Simulation summary

PET-MAD-S 1.6 (machine-learned potential) run on HfTiSi4 (Amm2) finished: average volume per atom = 15.1 Å^3/atom
DFT (PBEsol) run on ScAlN2 (No. 156) finished: average volume per atom = 12.2 Å^3/atom
PET-MAD-S 1.6+D3(BJ) (machine-learned potential) run on InSbSe3 (R3m) finished: average volume per atom = 25.8 Å^3/atom
PET-MAD-S 1.6 (machine-learned potential) run on ZrIn3N4 (No. 221) finished: average volume per atom = 12.6 Å^3/atom
r2SCAN meta-GGA run on zinc-blende indium(III) arsenide (No. 216) finished: average volume per atom = 28.5 Å^3/atom [experimental value: volume 27.79 Å³/atom (diffraction)]
PET-OMAD-S (machine-learned potential) run on spinel mercury indium sulfide finished: average volume per atom = 23.0 Å^3/atom [experimental value: volume 22.57 Å³/atom (diffraction)]
DFT (PBE) run on CoAgGe2 (No. 26) finished: average volume per atom = 16.2 Å^3/atom
MACE-MPA-0 (machine-learned potential) run on CuInO2 (P3m1) finished: average volume per atom = 14.5 Å^3/atom [experimental value: CuInO2 (R-3m): volume 13.60 Å³/atom (diffraction)]
PET-OMAD-S (machine-learned potential) run on CdZnTe2 (No. 160) finished: average volume per atom = 31.1 Å^3/atom
r2SCAN meta-GGA run on TaNb2Ge6 (No. 21) finished: average volume per atom = 16.1 Å^3/atom
rev-vdW-DF2 run on ZnSn3O4 (No. 99) finished: average volume per atom = 17.7 Å^3/atom
DFT (PBEsol) run on B11 ZrAg finished: average volume per atom = 19.4 Å^3/atom [experimental value: volume 19.85 Å³/atom (diffraction)]
r2SCAN meta-GGA run on K3SbSe4 (R3c) finished: average volume per atom = 32.7 Å^3/atom [experimental value: volume 31.74 Å³/atom (diffraction)]
PBE+D3(BJ) run on yttrium monochloride (No. 166) finished: average volume per atom = 27.4 Å^3/atom
DFT (PBEsol) run on TaW2Ru9 (No. 164) finished: average volume per atom = 14.0 Å^3/atom
Stillinger-Weber (force field) run on Cd2SSe (Pmn21) finished: average volume per atom = 26.2 Å^3/atom
PET-MAD-S 1.6 (machine-learned potential) run on CaCdF4 (No. 123) finished: average volume per atom = 13.2 Å^3/atom
MACE-MPA-0+D3(BJ) (machine-learned potential) run on TeSeO6 (No. 5) finished: average volume per atom = 13.7 Å^3/atom
TPSS run on Li3NbTe4 (No. 215) finished: average volume per atom = 37.7 Å^3/atom
DFT-LDA run on TaTiP2 (No. 123) finished: average volume per atom = 15.1 Å^3/atom
r2SCAN meta-GGA run on Pd4S (P-421c) finished: average volume per atom = 14.9 Å^3/atom
PET-OMat-S (machine-learned potential) run on Hf2Ni8AsP3 (No. 38) finished: average volume per atom = 12.4 Å^3/atom
PBE+D3(BJ) run on WSnS4 (No. 51) finished: average volume per atom = 19.9 Å^3/atom
DFT-LDA run on bismuth(III) telluride (No. 12) finished: average volume per atom = 33.6 Å^3/atom [experimental value: Bi2Te3 (R-3m): volume 33.95 Å³/atom (diffraction)]
DFT (PBE) run on Ru4Co2CuNiAl4 (C2/m) finished: average volume per atom = 12.8 Å^3/atom
MACE-MPA-0 (machine-learned potential) run on LiAlPI (R3m) finished: average volume per atom = 26.5 Å^3/atom
PBE+D3 run on S-MgCuAl2 finished: average volume per atom = 16.3 Å^3/atom [experimental value: volume 16.55 Å³/atom (diffraction)]
DFT (PBE) run on Sr2OI2 (No. 72) finished: average volume per atom = 33.0 Å^3/atom [experimental value: volume 31.09 Å³/atom (173 K, diffraction)]
MACE-MPA-0+D3(BJ) (machine-learned potential) run on HfZrGeSiO8 (I-4) finished: average volume per atom = 10.3 Å^3/atom
PET-OMat-S (machine-learned potential) run on aluminum nitride (No. 216) finished: average volume per atom = 10.7 Å^3/atom [experimental value: AlN (P63mc): volume 10.43 Å³/atom (diffraction)]
DFT (PBE) run on face-centered cubic tin finished: average volume per atom = 28.1 Å^3/atom [experimental value: Sn (I41/amd): volume 27.06 Å³/atom (298 K, diffraction)]
r2SCAN meta-GGA run on RuNi2Si3 (No. 115) finished: average volume per atom = 13.3 Å^3/atom